trigonal KLiTe2Zn (P3m1, No. 156) | DFT-PBEsol | cell volume per atom: 29 Å^3/atom
rutile germanium dioxide, -0.75% biaxial strain in the (110) plane | OFR2 | cell volume per atom: 9 Å^3/atom; vs lab value: unstrained GeO2 (P42/mnm): volume 9.26 Å³/atom (diffraction)
rhombohedral AgCl6NaPbSn (R3, No. 146) | DFT-PBEsol | cell volume per atom: 27 Å^3/atom
tetragonal Au2NiZn3 (P4/mmm, No. 123) | DFT-HSE06 | cell volume per atom: 15 Å^3/atom
cubic BaMoO3 | HSEsol | cell volume per atom: 13 Å^3/atom
tetragonal As2Ge2NbTi (P4mm, No. 99) | DFT (LDA) | cell volume per atom: 16 Å^3/atom
trigonal CaINSr (P-3m1, No. 164) | AM05 | cell volume per atom: 24 Å^3/atom
monoclinic nickel pyroarsenate (Ni2As2O7) (C2/m, No. 12), at 15 GPa | LDA+U | cell volume per atom: 10 Å^3/atom; vs lab value: Ni2As2O7 (P1) at ambient pressure: volume 11.44 Å³/atom (295 K, diffraction)
tetragonal AuO (P42/mmc, No. 131) | DFT-r2SCAN | cell volume per atom: 15 Å^3/atom
monoclinic O8Sc4Ti (C2/m, No. 12), -0.75% biaxial strain in the (010) plane | DFT-r2SCAN | cell volume per atom: 12 Å^3/atom
tetragonal Co2Sc3Zn (P4/mmm, No. 123) | N12 | cell volume per atom: 16 Å^3/atom
orthorhombic CuInSb2 (Cmmm, No. 65) | PET-OMAD-S (machine-learned potential) | cell volume per atom: 24 Å^3/atom